formula; space group; system; functional; remark; result; measured
cubic ordered AlSb0.25P0.75; P-43m, cubic; -; PET-OMAD-S (machine-learned potential); -; volume 22 Å³/atom; -
PbGeSSe; Pmn21; (100) surface, 8.1 Å film; DFT-PBEsol; -; computed smallest direct gap 0.840 eV; -
Au2Cu; P-3m1; (0001) surface, 13.2 Å film; LDA (VWN); doubtful: it includes the strain energy of another functional's geometry; surface energy 1.0 J/m2; -
BN; -; neutral vacant N site in a sheet, calculated in a cell of 32 atoms; HSE06@PBE; -; "computed widest gap near the Fermi level 3.453 eV; computed gap between filled and empty levels 1.199 eV; net spin moment of the cell 1 μB; largest spin moment on one atom 0.043 μB"; -
tetragonal ordered Hf0.5Zr0.5O2; P-4m2, tetragonal; substitutional La impurity at the Hf site, 1 out of 4; RPBE; -; computed gap between filled and empty levels 0.000 eV; -
orthorhombic TiRuO4(010); Cmmm, orthorhombic; thickness t = 13.2 Å; DFT-r2SCAN; -; surface energy 0.7 J/m2; -
monoclinic Cr3Fe4(100); C2/m, monoclinic; thickness t = 8.3 Å; MEAM (force field); -; surface energy 2.4 J/m2; -
trigonal ZrPt2Se6; P-3m1, trigonal; substitutional I impurity at the Se site (site 2 of 3), 1 out of 24; rev-vdW-DF2; -; density of states within about 0.4 eV of the Fermi level 0.314 states/eV per atom; -
Nb6AlIn; Pm-3; -; TPSS; -; density of states within about 0.4 eV of the Fermi level 1.262 states/eV per atom; -
tetragonal TaMoN; P4/nmm, tetragonal; substitutional O impurity at the N site, 1 out of 8; LAK; doubtful: it includes the strain energy of another functional's geometry; substitution energy -1.0 eV; -
HgZnSeSO8; Pm; -; DFT-PBEsol; -; "density 5.588 g/cm³; mean distance to the nearest neighbour 1.672 Å; lattice constant a 4.857 Å; lattice constant b 6.360 Å; lattice constant c 4.883 Å; β of the conventional cell 95.89 °"; -
monoclinic ordered AlAs0.2Sb0.3P0.5; Pm, monoclinic; -; mBJ; -; mean electron effective mass 0.32 m_e; -
wurtzite InN; P63mc; (11-20) surface, 8.8 Å film; RPBE; -; electron affinity 4.7 eV; InN (P63mc): electron affinity 5.8 eV
tetragonal RuCuAl4(100); P4/nmm, tetragonal; thickness t = 10.3 Å; r2SCAN+SOC; -; density of states within about 0.2 eV of the Fermi level 0.426 states/eV per atom; -
tetragonal Zn2CdF2Br4; I4/mmm, tetragonal; -; DFT-PBEsol; -; bulk modulus 38 GPa; -
Al4P2AsSb; R3m; -; r2SCAN+rVV10; -; volume 23 Å³/atom; -
hexagonal RhCo; P-6m2, hexagonal; -; DFT (LDA); -; "density of states within about 0.2 eV of the Fermi level 1.404 states/eV per atom; mean Fermi velocity 3.072 10⁵ m/s; spin polarisation near the Fermi level -1.12 %; largest spin moment on one atom 1.795 μB"; -
LiCuBr2; Pmn21; Cd substituting for Cu, 12.5% Cd; DFT-PBEsol; doubtful; net spin moment of the cell 0.926 μB; -
rhombohedral Ga2O3; R-3, rhombohedral; -; DFT-PBEsol; -; formation energy -1.9 eV/atom; Ga2O3 (β, monoclinic, C2/m): formation enthalpy -1089.1 kJ/mol
AlGaAs2; P-4m2; (100) surface, 14.3 Å film; DFT-PBE; -; "mean distance to the nearest neighbour 2.476 Å; distance between the film's outermost nuclei 12.69 Å; shortest distance between two atoms 2.445 Å"; -
trigonal GeMg2Se3(11-20); P-3m1, trigonal; thickness t = 5.9 Å; DFT-PBE; -; "mean distance to the nearest neighbour 2.694 Å; distance between the film's outermost nuclei 4.018 Å; shortest distance between two atoms 2.657 Å"; -
orthorhombic ReCoP(010); Pnma, orthorhombic; thickness t = 5.6 Å; DFT-PBEsol; -; surface energy 2.7 J/m2; -
beta-HgS(110); F-43m, cubic; thickness t = 6.3 Å; WC; -; computed band gap 1.2 eV; HgS (F-43m): optical gap 0.54 eV (film, absorption edge from transmission and reflection)
monoclinic ordered Hf0.5Ti0.5GeSi(100); C2, monoclinic; thickness t = 8.8 Å; DFT-PBE; -; "mean distance to the nearest neighbour 2.607 Å; distance between the film's outermost nuclei 6.767 Å; shortest distance between two atoms 2.573 Å"; -